DFT results

MgZn3O4 in Pmc2_1 by HSE06 → computed smallest direct gap 3.020 eV [lab value: Mg0.25Zn0.75O (alloy, wurtzite, P63mc): band gap 3.8 eV (film, 300 K, optical absorption)]